r2SCAN gives Zr3Pd4In2 (P-3m1) (at 3 GPa) an average volume per atom of 18 A^3/atom.
r2SCAN predicts that C2H9N4Te4P (Cc) has a m_e* of 1.08 m₀.
PET-MAD-S 1.6+D3(BJ) (machine-learned potential) gives triclinic C5H4N2O3S2 (No. 2) (at 1.5 GPa) (remark: doubtful: it relaxed to a cell whose proportions differ from the given one's by over 8%; without LO-TO splitting) a highest Γ-point phonon frequency of 3534 cm^-1.
r2SCAN gives hexagonal LaNiIn (No. 189) a cell parameter a of 7.530 angstrom, a c lattice constant of 4.092 angstrom, a mass density of 7.745 g/cm3 and an avg. NN distance r_NN of 2.880 angstrom. As measured, it has a = 7.613, c = 4.035 Å (Fe2P type).
LDA predicts that orthorhombic TaFe2B (No. 63) has a DOS within ~0.4 eV of E_F of 0.833 states/eV per atom, a near-E_F spin polarization of -21.80 % and a largest local magnetic moment (spin contribution) of 1.327 Bohr magnetons.
SevenNet-0 (machine-learned potential) predicts that rhombohedral Cd3Hg2SeTe4 (No. 160) (remark: without LO-TO splitting) has a highest Γ-point phonon frequency of 146 cm^-1.
PBEsol predicts that rhombohedral CaCuCl6 (No. 148) (remark: doubtful: the average over energy may be far from the value at the Fermi level itself, and can even change the other way) has a DOS within ~0.2 eV of E_F of 0.881 states/eV per atom and a near-E_F spin polarization of 26.68 %.
PBEsol predicts that tetragonal Li2RaGeSe4 (No. 121) has an orientationally averaged effective hole mass (harmonic average) of 0.748 m₀.
MACE-MPA-0 (machine-learned potential) gives tetragonal ZrAlNi6 (No. 123) a wavenumber of the lowest-lying optical phonon at the Brillouin zone centre (negative if imaginary) of 117.9 cm^-1.
PBEsol predicts that tetragonal Nb7Cu (No. 139) (+5.4% shear strain between [001] and [100]) has a DOS within ~0.2 eV of E_F of 1.030 states/eV per atom, an E_strained − E_unstrained of 7.594 meV per atom and a σ_shear of 2.452 GPa.
rVV10 gives monoclinic C6H20Cl2N2O10 (No. 15) (at 6 GPa) a cell parameter a of 16.14 angstrom, a b-axis lattice constant of 6.891 angstrom, a c lattice constant of 12.63 angstrom, a mass density of 2.042 g/cm3, an avg. NN distance r_NN of 1.161 angstrom and a d_min(Cl–first shell) of 1.459 angstrom. In experiments on C6H20Cl2N2O10 (C2/c), a = 16.86, b = 7.266, c = 14.453 Å (single crystal, 150 K, single-crystal X-ray diffraction, on the paper's own axes).
LAK predicts that rhombohedral As2Ga2S3Te3 (No. 160) (remark: doubtful: the average over energy may be far from the value at the Fermi level itself, and can even change the other way) has a DOS within ~0.2 eV of E_F of 0.121 states/eV per atom.
PBEsol predicts that trigonal Nb5WC3N3 (No. 156) (-2.25% biaxial strain in the (10-10) plane) has an average volume per atom of 10 A^3/atom.
Stillinger-Weber (force field) predicts that trigonal CdZn5S5Se (No. 156) has a Voigt–Reuss–Hill shear modulus of 31.94 GPa, a modulus of elasticity (Hill average) of 84.70 GPa, a C11 of 124.6 GPa, a C12 of 57.67 GPa, a C13 of 57.66 GPa and a C33 of 134.9 GPa.
N12 gives tetragonal Cr4Ga (No. 87) (on the lattice of Fe4Ga) a DOS within ~0.2 eV of E_F of 1.203 states/eV per atom.
PBEsol gives MnNi5 (P-62m) (-1.5% biaxial strain in the (0001) plane) a lattice strain Δd/d_0 of the (0001) planes of 0.894 %.
vdW-DF-cx predicts that AgBC4N4 (P-43m) (at 6 GPa) has an average volume per atom of 17 A^3/atom.
SOGGA gives tetragonal Nb5Mo3 (No. 123) (-2.4% uniaxial strain along [001], other dimensions held) a DOS within ~0.2 eV of E_F of 0.748 states/eV per atom, an E_strained − E_unstrained of 12.38 meV per atom and a σ (uniaxial, tension positive) of -9.635 GPa.
HSE12s predicts that orthorhombic Sn2Si2CGe3 (No. 35) has a calculated bandgap energy of 0.0 eV.
GFN1-xTB (tight binding) gives orthorhombic B4P3Sb (No. 38) a B_0 of 149 GPa.
PET-MAD-S 1.6+D3(BJ) (machine-learned potential) predicts that orthorhombic In3GaP2As2 (No. 35) has an average volume per atom of 25 A^3/atom.
r2SCAN gives monoclinic Ag2VPO6 (No. 12) (-1% biaxial strain in the (100) plane) an average volume per atom of 12 A^3/atom. As measured, unstrained Ag2VPO6 (C2/m) has a volume of 12.33 Å³/atom (diffraction).
HSE06 gives hexagonal TaIn2 (No. 180) (on the lattice of TaSn2) a calculated bandgap energy of 0.0 eV.
HSE06 gives In5P2As3 (I-4m2) (-0.8% biaxial strain in the (110) plane) a calculated bandgap energy of 0.8 eV. When In5P2As3 (alloy, F-43m) is measured, the band gap is 0.79 eV (film, 77 K, photoluminescence).
r²SCAN+D3(BJ) gives cubic sulfur(VI) fluoride (SF6) (No. 229) (at 6 GPa) a wavenumber of the lowest-lying optical phonon at the Brillouin zone centre (negative if imaginary) of -96.42 cm^-1.
PBEsol gives tetragonal Co5Mo3 (No. 123) (remark: doubtful: it relaxed to a cell whose proportions differ from the given one's by over 8%) a net spin moment of 0.0 μ_B/atom.
PBEsol0 predicts that C16H4Cl4N4 (P-1) has a calculated bandgap energy of 2.9 eV.
HSE06 predicts that tetragonal CaNi2AlSi (No. 119) has a DOS within ~0.2 eV of E_F of 0.383 states/eV per atom.
r2SCAN gives tetragonal CrSn2O6 (No. 136) (-2.4% uniaxial strain along [110], other dimensions held) a net spin moment of 0.2 μ_B/atom.
PBEsol predicts that CsNaBr2 (P4/nmm) has a wavenumber of the lowest-lying optical phonon at the Brillouin zone centre (negative if imaginary) of 21.72 cm^-1.
SCAN+rVV10 predicts that monoclinic Ag2CdGeS3Se (No. 8) has a m_e* of 0.12 m₀.
HSE06 gives monoclinic MgAl (No. 12) (on the lattice of MgGa) a DOS within ~0.2 eV of E_F of 0.395 states/eV per atom.